First-principles data

HfZrO<sub>4</sub> (space group P2<sub>1</sub>, no. 4), (100) slab, d<sub>slab</sub> = 10.1 Å | HSE06 | calculated E<sub>g</sub>: 4.89 eV
anatase-type SnO2 (space group I41/amd), (001) surface, 15.6 Å film | HSE06 (remark: doubtful: the step to a band edge, which was taken from another method's bands, may not hold here) | calculated direct band gap: 1.324 eV; vs experimental value: bulk SnO2 (P42/mnm): band gap = 3.6 eV (300 K, optical)
HfSSe (space group P21/m), sheet, 3 layers | LDA | E<sub>vac</sub> − E<sub>VBM</sub>: 6.01 eV
In (space group Im-3m), (110) surface, 10.7 Å film | LDA | calculated E<sub>g</sub>: 0.00 eV; vs experimental value: bulk In (I4/mmm): band gap = 0 eV (a metal, no gap)
SrIr<sub>2</sub> (space group Fd-3m, no. 227), Ru-for-Ir substitution, 6.25% Ru doping | PBE (remark: doubtful: the average over energy may be far from the value at the Fermi level itself, and can even change the other way) | density of states within about 0.4 eV of the Fermi energy: 0.971 states/eV per atom
Pb<sub>5</sub>SSe<sub>2</sub>Te<sub>2</sub> (space group Cm, no. 8), As-for-Te substitution (site 1 of 2), sublattice concentration 1/6 | PBEsol | substitution energy: 1.23 eV
WRuN (space group P4/nmm, no. 129), (100) slab, d<sub>slab</sub> = 7.0 Å | r2SCAN+rVV10 | E<sub>surf</sub>: 3.22 J/m2
Ta2AgCu3 (space group P3m1), neutral Ag-on-Ta antisite (next to 6 Cu and 6 Ta), 24-atom cell, from the pure elements | r2SCAN | ΔE<sub>f</sub>: 0.64 eV
AgInGe<sub>2</sub>O<sub>6</sub> (space group R-3, no. 148) | MACE-MPA-0 (machine-learned potential) | average volume per atom: 14.2 Å³/atom
zinc-blende GaN (space group F-43m, no. 216), (110) slab, d<sub>slab</sub> = 4.8 Å | PBEsol | E<sub>vac</sub> − E<sub>VBM</sub>: 5.50 eV; vs experimental value: GaN (P63mc): ionisation energy = 7.5 eV (p-type; sum of electron affinity and band gap)
GaP (space group R-3m, no. 166), neutral Ga-site vacancy, 28 atoms/cell | PBEsol | average nearest-neighbor outward relaxation at the defect site: -0.028 angstrom | largest host-atom relaxation distance: 0.511 angstrom
ZrSiO (space group P4/nmm, no. 129) | optB88-vdW | density of states within about 0.4 eV of the Fermi energy: 0.197 states/eV per atom
Si2As2O (space group Cmc21) | PBEsol | unit cell dimension a: 10.40 angstrom | cell length b: 6.313 angstrom | lattice parameter c: 6.017 angstrom | mass density: 3.733 g/cm^3 | nearest-neighbor distance averaged over all atoms: 1.944 angstrom | mean nearest-neighbor distance d<sub>NN</sub>(Si): 1.674 angstrom
Fe (space group Fm-3m, no. 225), (001) slab, d<sub>slab</sub> = 8.5 Å | PBEsol (remark: doubtful) | nearest-neighbor distance averaged over all atoms: 2.354 angstrom | geometric slab thickness excluding atomic radii: 6.668 angstrom | shortest nearest-neighbor distance: 2.341 angstrom
MoO<sub>2</sub> (space group Fd-3m, no. 227), (001) slab, d<sub>slab</sub> = 6.1 Å | PBEsol | work function Φ: 5.00 eV; vs experimental value: MoO2 (P21/c): work function = 5.9 eV (photoemission spectroscopy)
TiNbGe<sub>4</sub> (space group F222, no. 22) | r2SCAN | density of states within about 0.4 eV of the Fermi energy: 0.340 states/eV per atom